Simulation summary

| compound | symmetry | theory | remark | calculated energy gap [eV] | expt. |
|---|---|---|---|---|---|
| pyrite-type magnesium ditelluride | Pa$\bar{3}$ | r2SCAN | - | 1.40 | - |
| Cu3HfO5 | P1 | r2SCAN | - | 0.84 | - |
| LiCu$_{3}$Ti$_{2}$O$_{6}$ | C2/m | an optimally tuned hybrid with spin-orbit coupling | - | 2.62 | - |
| In$_{3}$WO$_{6}$ | Cm | r2SCAN | - | 0.00 | - |
| Sr3LaWN5 | P21/c | r2SCAN | - | 2.25 | - |
| BaMn$_{2}$N$_{2}$ | P3 | HSE06 | - | 0.06 | - |
| CuBO2 | I-4 | HSE06 | - | 3.03 | - |
| LiFeCr$_{4}$S$_{8}$ | P$\bar{1}$ | HSE06 | - | 0.70 | - |
| AlBN2 | I-42d | HSE06 | - | 4.17 | - |
| MoO$_{2}$(SeO$_{3}$) | P$\bar{1}$ | r2SCAN+rVV10 | - | 1.72 | - |
| Ba$_{2}$SrSeO$_{6}$ | Fm$\bar{3}$m | HSE06 | - | 4.57 | - |
| Li$_{2}$HfTeO$_{6}$ | R3 | r2SCAN+rVV10 | - | 3.91 | band gap 3.98 eV (powder) |
| Bi$_{2}$Se$_{5}$ | P$\bar{3}$ | HSE06 | - | 1.02 | - |
| Zr$_{3}$B$_{2}$P$_{8}$O$_{24}$F$_{10}$ | P$\bar{1}$ | HSE06 | - | 6.76 | - |
| Ag$_{3}$InGeO$_{5}$ | P$\bar{1}$ | r2SCAN+rVV10 | - | 0.47 | - |
| BiHfCl$_{7}$ | Pmc2$_{1}$ | HSE06 | - | 2.98 | - |
| Sr$_{5}$As$_{2}$S$_{2}$ | Pmc2$_{1}$ | r2SCAN | - | 0.92 | - |
| AlPO4 | P21/c | r2SCAN | - | 6.25 | AlPO4 (phase not stated): optical gap 8.1 eV |
| tau-Co$_{20}$Al$_{3}$B$_{6}$ | - | r2SCAN | - | 0.00 | - |
| DyNiPtO4 | P2 | r2SCAN+U | 4f levels left out | 0.14 | - |
| ScAuSi | F$\bar{4}$3m | HSE06 | - | 0.62 | - |
| BaSrAuN | Cmcm | r2SCAN+rVV10 | - | 0.15 | - |
| manganese(IV) oxide | Pbcn | r2SCAN+U+rVV10 | - | 1.21 | MnO2 (P42/mnm): band gap 0.26 eV (powder) |
| FeRuO4 | P21212 | r2SCAN | - | 0.27 | - |
| BaNi(SeO4)2 | R-3 | r2SCAN+U | - | 3.94 | - |
| Y$_{2}$MoO$_{5}$ | P$\bar{1}$ | r2SCAN | - | 0.36 | - |
| Be$_{2}$GeON$_{2}$ | Cc | r2SCAN | - | 4.56 | - |
| PbMg$_{2}$O$_{4}$ | Imma | HSE06 | - | 1.69 | - |
| HoCu2O4 | C2/c | HSE06 | 4f levels left out | 1.83 | - |
| ScOsO$_{4}$ | P2$_{1}$/c | HSE06 | - | 2.11 | - |
| Cd$_{4}$MnTeSe$_{4}$ | I$\bar{4}$ | HSE06 | - | 1.48 | - |
| Fe2TaAl | Cm | HSE06 | - | 0.00 | - |